Calculated properties

We ran PET-OMAD-S (machine-learned potential) on Si5C3 in R3m and found that its volume is 12.3 Å³/atom.
We ran PBEsol on monoclinic Ba2Cu2O3 in C2/m, No. 12 and found that its mean electronic relative permittivity is 4.646 and its long-wavelength refractive index (mean over directions) is 2.155.
We ran r2SCAN on orthorhombic ordered Sn0.25Ge0.375Si0.375 in Cmm2, No. 35 (remark: without LO-TO splitting) and found that its highest zone-center phonon is 430 cm-1.
We ran HSE06 on InGa3AlN5 in R3m and found that its lowest optical phonon at the zone centre (negative if imaginary) is 71.18 cm⁻¹.
As measured, CdIn2Te4 (I-4) has a = 6.205, c = 12.4 Å (thiogallate) and a density of 5.9 g/cm³ (defect chalcopyrite). When defect chalcopyrite CdIn2Te4 in I-4 is calculated with r2SCAN, the lattice constant a is 6.362 Å, the lattice constant c is 12.58 Å, the density is 5.562 g/cm³, the mean distance to the nearest neighbour is 2.821 Å, the shortest distance from In to its first shell of neighbours is 2.815 Å and the longest distance from In to its first shell of neighbours is 2.822 Å.
We ran r2SCAN on orthorhombic platinum monogermanide ((001) biaxial strain, ε = -3%) and found that its longest distance from Pt to its first shell of neighbours is 3.040 Å and its strain normal to the (001) plane is 3.600 %.
When rhombohedral Ti2Se3 in R-3c, No. 167 ((0001) biaxial strain, ε = -0.5%) is calculated with PBEsol, the volume is 19.7 Å³/atom.
When tetragonal MgZnGaAl2 in I4mm, No. 107 is calculated with PBEsol, the lowest optical phonon at the zone centre (negative if imaginary) is 100.6 cm⁻¹, the resistivity from phonons at 300 K (in the basal plane) is 6.550 μΩ cm, the resistivity from phonons at 300 K (along c) is 20.56 μΩ cm, the electron-phonon coupling constant λ is 0.380 and the electrons' mean free path at 300 K is 16.15 nm.
We ran HSE06 on monoclinic BeZn5SSe5 in Pm, No. 6 (under an applied pressure of 1 GPa) and found that its computed band gap is 2.82 eV.
When orthorhombic Sc3Ti3In2 in Amm2, No. 38 is calculated with r2SCAN, the density of states within about 0.2 eV of the Fermi level is 0.748 states/eV per atom, the spin polarisation near the Fermi level is 30.04 % and the largest spin moment on one atom is 1.249 μB.
When rhombohedral YAuTe2 in R-3m, No. 166 is calculated with PBEsol (remark: doubtful), the mean electronic relative permittivity is 8.508 and the long-wavelength refractive index (mean over directions) is 2.917.
When monoclinic Mg2Cd2Zn2SO5 in C2, No. 5 is calculated with PBEsol (remark: doubtful), the mean electronic relative permittivity is 5.473 and the long-wavelength refractive index (mean over directions) is 2.339.
We ran HSE06+D3(BJ) on monoclinic Zn6Te5S in Cm, No. 8 and found that its computed band gap is 1.58 eV.
When monoclinic Ba2OBrI in C2/m, No. 12 is calculated with r2SCAN, the static dielectric constant is 7.0.
We ran BEEF-vdW on Zr2TaSe4Te2 in C2/m and found that its density of states within about 0.4 eV of the Fermi level is 0.445 states/eV per atom.
When tetragonal MgAg2GeSe4 in I-42m, No. 121 is calculated with r2SCAN, the computed band gap is 0.60 eV.
In the lab, Cu2GeS3 (Cc) shows a band gap of 1.59 eV (exciton photoluminescence). When Cu2GeS3 in Cmc21 is calculated with LDA, the computed smallest direct gap is 0.540 eV.
We ran r2SCAN on tetragonal BaWSe4 in I4_1/amd, No. 141 ((001) biaxial strain, ε = -2%) and found that its energy relative to the unstrained cell is 4.058 meV/atom and its mean in-plane stress, positive in tension is -0.947 GPa.
When triclinic Li2ScTlS2Se2 in P1, No. 1 (ε_[010] = -0.75%, uniaxial) is calculated with PBEsol, the energy relative to the unstrained cell is 0.069 meV/atom and the uniaxial stress, positive in tension is -0.119 GPa.
When cubic BaSrMg in F-43m, No. 216 is calculated with r2SCAN (remark: doubtful: two programs disagree under PBEsol), the resistivity at 300 K is 115.7 μΩ cm.
When tetragonal Fe3Cu4Ga in P4/mmm, No. 123 is calculated with PBEsol, the lowest optical phonon at the zone centre (negative if imaginary) is 128.3 cm⁻¹.
When Ba2Al2Se5 in P-3m1 is calculated with r2SCAN+D3(BJ) (remark: doubtful), the hole mass (harmonic mean over directions) is 0.808 m_e.
We ran r2SCAN on Sc4AlGa3 in Cm (remark: doubtful: two programs disagree under PBEsol) and found that its mean distance to the nearest neighbour is 2.721 Å and its lattice constant a is 7.267 Å.
We ran HSE06 on rhombohedral ordered In1.5Al0.5NAs in R3m, No. 160 and found that its volume is 20.1 Å³/atom.